Calculated properties

CaWO4 in I41/a, on the r2SCAN structure by PBE0 -> calculated Eg^dir 6.48 eV
ferroelectric lithium metatantalate, on the r2SCAN structure by CAM-B3LYP -> calculated Eg^dir 8.59 eV [observed: smallest direct gap = 4.9 eV (298 K)]
antimony telluride iodide in C2/m by PBE -> calculated Eg^dir 1.09 eV
SrFe2As2 in I4/mmm by HSEsol -> calculated Eg^dir 0.52 eV
orthorhombic barium dibromide, on the r2SCAN+rVV10 structure by PBEsol-1/2 -> calculated Eg^dir 6.24 eV
BeBr2 in Ibam by HSE06 -> calculated Eg^dir 6.51 eV
KSb₅S₈ in Pc, on the r2SCAN+rVV10 structure by mBJ -> calculated Eg^dir 2.00 eV [observed: optical gap = 1.82 eV (crystalline)]
titanium trisulphide in P2₁/m by r²SCANh -> calculated Eg^dir 1.05 eV [observed: band gap = 1.07 eV (optical absorption)]
Ca₅(BO₃)₃F in Cm, on the r2SCAN structure by LC-ωPBE -> calculated Eg^dir 11.60 eV
TbPO4 in I41/amd by LDA (remark: 4f levels left out) -> calculated Eg^dir 6.20 eV
forsterite (dimagnesium silicate), on the r2SCAN structure by r²SCAN0 -> calculated Eg^dir 7.91 eV [observed: band gap = 8.7 eV (forsterite, 300 K, normal-incidence specular reflectance)]
CoSb3 in Im-3 by r²SCANh -> calculated Eg^dir 0.84 eV [observed: band gap = 0.23 eV (skutterudite)]
α-caesium chloride in Pm3̄m by PBE0 -> calculated Eg^dir 7.15 eV [observed: band gap = 8.3 eV]
thallium bismuth ditelluride in R3̄m, on the r2SCAN+rVV10 structure by DD-RSH-CAM -> calculated Eg^dir 0.49 eV
silver molybdenum oxide Ag₆Mo₁₀O₃₃ in P1̄ by HSE06+D3 -> calculated Eg^dir 3.32 eV
Ca₃Cr₂Si₃O₁₂ garnet by RPBE -> calculated Eg^dir 2.24 eV
Ba3MgTa2O9 in P-3m1, on the r2SCAN structure by G₀W₀@PBE -> calculated Eg^dir 5.45 eV
orthorhombic calcium dichloride in Pnnm by HSEsol -> calculated Eg^dir 6.93 eV [observed: band gap = 10.5 eV (single crystal, XPS and quantum yield)]
NaInSe2 in R-3m, on the r2SCAN structure by QSGW -> calculated Eg^dir 2.82 eV
iron thiophosphate in C2/m by LAK -> calculated Eg^dir 1.01 eV
hexagonal lanthanum sesquioxide by AM05 -> calculated Eg^dir 3.95 eV [observed: La2O3 (C-form, Ia-3): optical gap = 5.6 eV (film, onset of strong absorption, UV absorption edge)]
AlCl3 in C2/m by B3LYP (remark: it relaxed far from the starting structure) -> calculated Eg^dir 7.26 eV
lanthanum orthovanadate in P2₁/c, on the r2SCAN structure by DD-r²SCANH with spin-orbit coupling -> calculated Eg^dir 6.20 eV
copper diphosphide in P2₁/c by r²SCANh -> calculated Eg^dir 1.54 eV